Computed values

Formula, Symmetry, System, Method, Calculated band gap [eV], measured
KLaHf2O6, Amm2, at 4 GPa, PBE, 3.56, -
TiO₂-II, "Pbcn, no. 60", "[001] axis strained by -1.5%, remaining dimensions unchanged", r2SCAN0, 5.39, "TiO2 (Pbcn): band gap = 3.18 eV (powder, nanostructure, valence-loss EELS and UV-VIS diffuse reflectance)"